First-principles data

## Al₄Cu₂La (space group Pnma, No. 62)
r2SCAN meta-GGA results
theoretical band gap Eg: 0.00 eV

## Pt₂VMg (space group P4/mmm, No. 123)
r2SCAN meta-GGA results
antiferromagnetic transition temperature: 108 K
TMF: 201 K
θCW: -667 K
magnon bandwidth: 242 meV
max. magnon speed: 81 km s⁻¹

## BiGeSbO₆ (space group P312, No. 149)
r2SCAN with spin–orbit coupling results
SOC-induced valence-band spin splitting: 0.00 meV
spin splitting of the conduction band: 6 meV
coefficient α of the linear-in-k spin splitting in the conduction band: 0.21 eV Å

## ZrCuSrS₃ (space group Cmcm, No. 63)
r2SCAN meta-GGA results
absolute value of eQV_zz/h at the copper nucleus: 4.17 MHz
frequency of the uppermost Cu NQR line: 2.12 MHz
electric field gradient (EFG) Vzz at zirconium nuclei: -4.23 ×10²¹ V/m²
Zr-site field-gradient asymmetry parameter: 0.52
absolute value of eQV_zz/h at the zirconium nucleus: 18.0 MHz
frequency of the uppermost Zr NQR line: 5.16 MHz

## Nb2WMo8 (space group C2/m)
r2SCAN meta-GGA results
mean net atomic charge of Nb from Bader analysis: 0.52 e
mean net atomic charge of W from Bader analysis: -0.13 e
mean net atomic charge of Mo from Bader analysis: -0.11 e

## In₃NiMg (space group P2₁/m, No. 11)
r2SCAN meta-GGA results
bulk elastic modulus: 64 GPa

## GaCs₂Sb₂ (space group Pnma, No. 62)
r2SCAN+rVV10 results
V/N: 41.8 Å³ per atom
measured: volume = 42.14 Å³/atom (diffraction)

## CuAm2(SO4)2(TeO3)2 (space group P-1)
r2SCAN+U results
V/N: 14.1 Å³ per atom